{"formula": "TiC", "sg": "No. 225", "case": "C lattice sites left vacant at random, 12% of C sites, equivalent to 5.8 per 100 total lattice sites", "xc": "DFT (PBEsol)", "RMS atomic displacement from lattice sites [Å]": 0.06, "largest principal strain against the perfect crystal at equal volume (in any cell, uncertain by up to 2 points) [%]": 0.2}
{"formula": "low quartz (SiO2)", "case": "oxygen self-interstitial (O_i), charge -1, spin 1/2, about C1 symmetry, nucleus: Si with 5 O at 1.65 to 1.82 Å, 1.82 Å from the atom with the most spin", "xc": "HSE06 hybrid DFT", "atomic spin population (Voronoi partitioning) [electrons]": -0.012, "Ns↑ − Ns↓ in the atom's PAW sphere [electrons]": -0.006, "local p-channel spin population (PAW-sphere projection) [electrons]": -0.006, "d-orbital spin population in the atom's PAW sphere [electrons]": 0.001}
{"formula": "gas-phase dissociative electron attachment e⁻ + Co(OMe)2 → Co(OMe)⁻ + OCH3", "xc": "B2GP-PLYP-D3(BJ)//ωB97X-D3(BJ)", "remark": "not checked against measurements", "thermochemical threshold at 0 K [eV]": 2.78}
{"formula": "gaseous CoOI", "case": "name: iodooxocobalt", "xc": "ωB97M-V//ωB97X-D3(BJ)", "remark": "not checked against measurements; unsure, as CCSD(T) disagrees", "adiabatic IP (cation undergoes rearrangement) [eV]": 9.22}
{"formula": "additional cobalt atom in the amorphous HfO2 matrix", "case": "defect charge 0, energetically preferred site of each cell, arithmetic mean over cells", "xc": "r2SCAN meta-GGA", "remark": "a learned potential made the glass", "Bader charge of Co [e]": 0.41, "total magnetization [μ_B]": 1}
{"formula": "gaseous Mo(CO)(NO)⁺", "case": "cation of: carbonyl(nitrosyl)molybdenum", "xc": "ωB97M-V//ωB97X-D3(BJ)", "remark": "spin-contaminated", "ground-state multiplicity": 3}
{"formula": "native copper oxide modeled as Cu2O(100) with 5.6 bridging OH nm⁻²", "case": "reaction O-H* + Ru(chd)(CO)3 → O-Ru(CO)3(chd·H)* (Ru(chd)(CO)3 = tricarbonyl(1,3-cyclohexadiene)ruthenium), 1.43 nm² supercell", "xc": "rev-vdW-DF2//r2SCAN+rVV10", "remark": "r2SCAN+rVV10 missed its lab check on barriers; a lower path may exist", "activation barrier from the adsorbed state [eV]": 1.49, "transition-state energy relative to the separated reactants [eV]": 0.90}
{"formula": "Zr2Si", "sg": "I4/mcm", "case": "0.2 at.% excess Zr", "xc": "r2SCAN + transition-state theory with r2SCAN vibrations", "remark": "this method missed its lab check on diffusion in compounds; a lower path may exist", "Ea(Zr, ⊥ c, 300 °C) for net transport, non-tracer [eV]": 5.41, "log10 of the mass-transport (not tracer) diffusion coefficient of Zr in cm²/s at 100 °C in the basal plane": -73.8, "log10 of the mass-transport (not tracer) diffusion coefficient of Zr in cm²/s at 300 °C in the basal plane": -48.7, "log10 of the mass-transport (not tracer) diffusion coefficient of Zr in cm²/s at 400 °C in the basal plane": -41.6, "frequency factor D0 for net zirconium transport perpendicular to the c axis (not tracer diffusion) [cm²/s]": 0.07, "activation volume of the non-tracer, net-transport diffusivity of Zr within the ab plane [atomic volumes]": 0.46}
{"formula": "the reaction Ta(HF)NF* → TaNF* + HF* on N-terminated ε-TaN(10-11)", "xc": "harmonic transition-state theory on optB88-vdW//rev-vdW-DF2", "remark": "the same calculation in rev-vdW-DF2 missed its lab check on barriers; freeing the products takes more than this barrier; a reactant or product has no intact minimum", "log₁₀ of the forward rate constant kf (s⁻¹) at 200 °C": 8.8, "log₁₀ of the forward rate constant kf (s⁻¹) at 300 °C": 9.6, "log₁₀ of the forward rate constant kf (s⁻¹) at 400 °C": 10.1}
{"formula": "bare GaN(10-10)", "case": "surface Ga atom (bonded to 4 N, and to Mo of the adsorbate; 1.2 Å below the adsorbate-free surface's top heavy atom) beside the adsorbed product of the step MoO2Cl2 → MoO2Cl* + Cl*, coverage 1.01 per nm²", "xc": "r2SCAN ΔSCF on r2SCAN+rVV10 geometries", "remark": "its lab check passed, but had no case like this; its calibration, in a metal, may not carry over; the product may have lower forms", "Ga 2p3/2 binding energy (referenced to the vacuum level of the adsorbate-free surface, calibrated to one measured line) [eV]": 1122.11}
{"formula": "model Ru native oxide: disordered RuO2 overlayer on Ru(0001), 3.8 OH per nm²", "case": "reaction HfCl4 → HfCl3* + Cl* at a full inhibitor layer of bis(dimethylamino)dimethylsilane (bound by SiMe2(NMe2)2 + H* → SiC4H12N* + C2H7N; 1.9 per nm²), 1.57 nm² supercell", "xc": "optB88-vdW//r2SCAN+rVV10", "remark": "not checked against measurements; its electronic state is in doubt; one patch of a glass that a learned potential made", "reaction energy to the adsorbed products, relative to the separated reactants [eV]": -1.63}
{"formula": "reaction of the HF2⁻ anion with Ge(SiH3)(OH)2–SiH3 (model compound for SiGe) that cleaves the Ge–Si linkage in water", "case": "explicit solvation by 2 further H2O, 1 mol dm⁻³ etchant, associative mechanism as an alternative to the lowest route found", "xc": "r2SCAN-D4/SMD//B3LYP-D4", "remark": "this method missed its lab check; ωB97M-V's barriers for Ge and SiGe are far above those from measured etch rates", "effective activation Gibbs energy at 25 °C (maximum rise above the lowest preceding minimum, reactants included) [kJ/mol]": 125.4}
{"formula": "Co", "sg": "Fm-3m", "case": "Mn on Co's site, 108-site supercell", "xc": "r2SCAN meta-GGA", "atomic magnetic moment of manganese [μ_B]": 3.44}
{"formula": "low-density amorphous structure of InGaZnO4 at 5.24 grams per cubic centimetre", "case": "hydroxyl's H at interstitial H (charge -1; with two electrons trapped on metals)", "xc": "LAK on r2SCAN geometries", "remark": "such values missed their lab check, which had only other elements; a learned potential made the glass; some sites may ionize in a larger cell; some sites aren't minima in HSE06; most sites include a lasting rearrangement of the glass; most sites are probably less stable than at charge +1", "size of the quadrupole coupling C_Q of ²H (mean over the 3 sites where its O is bonded to 3 In) [MHz]": 0.256, "²H nuclear quadrupole coupling constant C_Q for H on O coordinated to 1 In and 1 Ga (mean absolute value, 6 sites) [MHz]": 0.239, "²H nuclear quadrupole coupling constant C_Q for H on O coordinated to 1 In and 1 Zn (mean absolute value, 6 sites) [MHz]": 0.286, "²H nuclear quadrupole coupling constant C_Q for H on O coordinated to 1 In and 2 Zn (mean absolute value, 3 sites) [MHz]": 0.267}
{"formula": "Co3O4", "sg": "Fd-3m", "lab value": "ordered moment = 3.02 μB (normal spinel, for Co)", "xc": "RPBE//rev-vdW-DF2", "remark": "open d shells are described poorly without a U; only collinear orders in a small cell were searched", "net moment m per formula unit [μ_B]": 0.00, "largest local moment [μ_B]": 2.32}
{"formula": "extra Ru atom in borophosphosilicate glass with 3 B and 2 P per 14 Si", "case": "charge state +1, averaged over cells", "xc": "r2SCAN+rVV10 on r2SCAN geometries", "remark": "not checked against measurements; the glass is a bond-switching model", "diffusion barrier for 10 Å of travel starting at the global-minimum site [eV]": 1.43}
{"formula": "ordered Hf0.5Zr0.5O2", "sg": "No. 4", "case": "nitrogen substituting for oxygen (NO), ordered alloy, substitution at a 2a site surrounded by 2 zirconium, 1 hafnium and 1 oxygen atoms, on average 2.21 Å away", "xc": "HSE06 hybrid DFT", "remark": "the host's gap may be too narrow; not checked against measurements", "(+4/+3) CTL above the VBM [eV]": 0.95, "(+4/+3) CTL below the CBM [eV]": 4.79, "(0/−1) CTL above the VBM [eV]": 2.20, "(0/−1) CTL below the CBM [eV]": 3.55}
{"formula": "aqueous equilibrium [In(H2O)6]³⁺ + CN⁻ ⇌ [In(CN)(H2O)6]²⁺", "case": "ligand, in any protonation state: cyanide", "xc": "ωB97M-V/SMD//B3LYP-D4 with 12 explicit outer waters plus a DLPNO-CCSD(T) correction found without them", "remark": "the same calculation in ωB97M-V/SMD missed its lab check; the method's mean absolute error on like measurements is 2.3 log units", "base-10 logarithm of the binding constant K at 25 °C": 6.4}
{"formula": "amorphous In-Ga-Zn oxide (In:Ga:Zn = 1:3:2)", "case": "O atom (bonded to 4 Zn; 3.75 Å from the defect) at interstitial H (charge -1; as a hydroxyl; nearest metals Ga at 2.4 Å, Zn at 2.5 Å, Zn at 2.5 Å, Zn at 2.7 Å and Ga at 2.7 Å)", "xc": "r2SCAN meta-GGA", "remark": "not checked against measurements; a learned potential made the glass; metals trap two of the electrons, and in HSE06 such forms are almost never as stable as charge +1; includes a lasting rearrangement of the glass; without the cell's charged background, about 0.2 eV higher per unit of positive charge; with the core hole its sign may differ", "ΔEB(O 1s, initial state) with respect to the pristine-film O average [eV]": 0.17, "defect-induced initial-state shift in the O 1s binding energy of the same atom [eV]": -0.10}
{"formula": "otherwise H-terminated 4H-SiC(11-20)", "case": "band of the rock of SiH3 bonded to C (mixed with the motion of the slab's own bonds; the higher in wavenumber of 2 such; one mode per cell) at the reacting site after the step SiH4(g) → SiH3* + H* (at two bonded surface atoms (bare Si and bare C)), cell area 1.1 nm²", "xc": "r2SCAN+rVV10", "remark": "the product may have lower forms", "relative weight of the specified vibration in the band [%]": 68}
{"formula": "Ge-doped rutile TiO2 (1 Ge replacing Ti in 8 formula units)", "case": "film with -2% biaxial strain in the (110) plane, C2/m symmetry, ideal rutile frame with a ≤ b, single-domain state at constant strain and 0 K", "xc": "DFT-LDA", "remark": "the same calculation in r2SCAN+rVV10 missed its lab check; for one orientation of the dopants; undoped rutile TiO2 comes out much too soft", "out-of-plane dielectric constant between fields of ±1 MV/cm": 72.7, "out-of-plane ΔP at 1 MV/cm [μC/cm2]": 6.35, "stored energy density at an out-of-plane field of 1 MV/cm [J/cm³]": 3.20}
{"formula": "the gas-phase reaction Al(N(CH3)2)2(Me-amd) → AlH(N(CH3)2)(Me-amd) + CH3NCH2", "case": "Me-amd: N,N'-dimethylacetamidinate", "xc": "ωB97M-V//PBE0-D3(BJ)", "remark": "not checked against measurements", "molar enthalpy of reaction at 298 K [kJ/mol]": 165.1}
{"formula": "gas-phase dissociative ionization e⁻ + GeF4(py) → GeF3(py) + F⁺ + 2 e⁻", "case": "py: pyridine", "xc": "ωB97M-V//ωB97X-D3(BJ)", "remark": "not checked against measurements", "thermochemical threshold at 0 K [eV]": 22.76}
{"formula": "2H-MoTe2", "sg": "No. 194", "case": "phosphorus substituting for molybdenum (PMo)", "xc": "HSE06 hybrid DFT", "remark": "this method missed its lab check", "highest stable defect charge state [e]": 1}